Computed values

Formula	Symmetry	Case	experimental value	Method	Remark	Result
MoPtGa	Cmmm	+2% uniaxial strain along [100]	-	DFT (r2SCAN)	-	distance from Mo to its farthest first-shell neighbor 2.922 Å; average lateral strain -0.899 %
TiAsS$_4$	P2/m, #10	-	-	rVV10	-	electronic density of states near the Fermi level (within about 0.2 eV) 0.410 states/eV per atom
Bi2O2Te	I4/mmm	-	-	DFT (r2SCAN)	doubtful: the gap is so narrow that the bands may be crossed or inverted	calculated electronic band gap 0.14 eV
AlPb$_4$Ca$_5$	P4/mmm, #123	-	-	DFT (r2SCAN)	-	crystallographic density D$_x$ 6.066 g/cm3; nearest-neighbor distance averaged over all atoms 3.336 Å; lattice parameter a 3.734 Å; c-axis lattice parameter 20.74 Å; d$_{avg}$ (Pb site to first-shell neighbours) 3.522 Å
AlGa$_2$PAs$_2$	Imm2, #44	-	-	DFT-PBEsol	doubtful	static k value 13.6
VNbO$_5$	Cc, #9	under uniaxial strain of +3% in the [010] direction	-	PBEsol+U	-	calculated minimum direct band gap 2.233 eV
Al$_5$AgIrY	C2/m, #12	uniaxial ε_[010] = +2%, ε$_⊥$ = 0	-	r²SCAN+D3(BJ)	-	electronic density of states near the Fermi level (within about 0.4 eV) 0.312 states/eV per atom; E(ε) − E(0) 3.960 meV/atom; σ (uniaxial, tension positive) 3.387 GPa
α-sodium carbonate	-	-	Na2CO3 (C2/m): volume 11.39 Å³/atom (110 K, diffraction)	DFT (LDA)	-	volume per atom 11.5 Å^3/atom